Computed values

PET-OMat-S (machine-learned potential) predicts that Al<sub>2</sub>CrMn [P4/mmm] has a volume of 13.5 Å3/atom.
GGA-PBEsol predicts that C<sub>14</sub>H<sub>18</sub>Br<sub>2</sub>I<sub>2</sub>N<sub>2</sub> [P-1] has a volume of 13.0 Å3/atom. In experiments on it, the volume is 12.17 Å³/atom (120 K, diffraction).
GGA-PBEsol predicts that cubic double perovskite Ba<sub>2</sub>O<sub>6</sub>ScTa has a volume of 13.8 Å3/atom.
PET-MAD-S 1.6 (machine-learned potential) gives Ag<sub>3</sub>Ga<sub>2</sub>InSe<sub>6</sub> [C2/m] (+1.5% strain applied along the [100] axis) a volume of 21.1 Å3/atom.
r2SCAN+D3(BJ)-ATM+SOC gives HfSSe<sub>7</sub>Sn<sub>3</sub> [P3m1] a volume of 25.9 Å3/atom.
MACE-MPA-0 (machine-learned potential) predicts that Cu<sub>2</sub>Si<sub>2</sub>Zn [C2/m] (+1% isotropic strain within the (001) plane) has a volume of 15.2 Å3/atom.
LDA+SOC predicts that S<sub>3</sub>Y<sub>2</sub> [P-3m1] has a volume of 22.0 Å3/atom. Measurements on S3Y2 (P21/m) find a volume of 23.57 Å³/atom (293 K, diffraction).
GGA-PBEsol gives Cd<sub>2</sub>HgTe<sub>5</sub>Zn<sub>2</sub> [I-4m2] a volume of 31.7 Å3/atom.
GGA-PBEsol gives Y4SiGeTe2 [Imma] (Imma order with 62% unlike pairs) a volume of 26.2 Å3/atom.
vdW-DF-cx predicts that BrFO<sub>2</sub> [Cc] (at 2 GPa) has a volume of 13.7 Å3/atom.
rVV10 gives NTiW [P4/nmm] a volume of 12.3 Å3/atom.
GGA-PBEsol gives HgMg<sub>6</sub>S<sub>2</sub>Te<sub>8</sub>Zn<sub>3</sub> [Cm] (+1% isotropic strain within the (100) plane) a volume of 30.0 Å3/atom.
r²SCAN predicts that Ga<sub>2</sub>Ir<sub>3</sub>Ti<sub>5</sub> [P3m1] has a volume of 15.5 Å3/atom.
PET-OMat-S (machine-learned potential) gives Hg<sub>3</sub>Se<sub>2</sub>Te [Cmc2<sub>1</sub>] (-2% strain applied along the [001] axis) a volume of 32.5 Å3/atom.
GGA-PBEsol gives Ca2Ti2SnO8 [C2/m] a volume of 12.8 Å3/atom.
r2SCAN+D4 predicts that MgCu2SiSSe3 [Cm] (Cm order with 50% unlike pairs) has a volume of 20.8 Å3/atom.
GGA-PBEsol gives S<sub>2</sub>SeZn<sub>3</sub> [P6<sub>3</sub>mc] a volume of 20.3 Å3/atom.
SevenNet-0 (machine-learned potential) predicts that Br<sub>3</sub>F<sub>3</sub>K<sub>2</sub>S [Fmm2] (remark: doubtful: it relaxed to a cell whose proportions differ from the given one's by over 8%) has a volume of 27.1 Å3/atom.
GGA-PBEsol gives GeMg<sub>4</sub>O<sub>5</sub> [I4/mmm] (at 5 GPa) a volume of 9.9 Å3/atom.
MS0 gives Pt<sub>3</sub>ReSi<sub>4</sub>Y<sub>2</sub> [P-4m2] a volume of 16.9 Å3/atom.
GGA-PBEsol predicts that ClF<sub>3</sub>H<sub>2</sub>Li<sub>6</sub> [Cm] has a volume of 9.7 Å3/atom.
PET-OMat-S (machine-learned potential) gives CoRuSi<sub>2</sub>Zr<sub>2</sub> [C2/m] a volume of 15.6 Å3/atom.
r²SCAN predicts that V2TiZr2N5 [R3m] (+1.5% uniaxial strain along [0001]) has a volume of 10.2 Å3/atom.
GGA-PBEsol gives CuMo<sub>14</sub>Nb [Cmmm] a volume of 15.3 Å3/atom.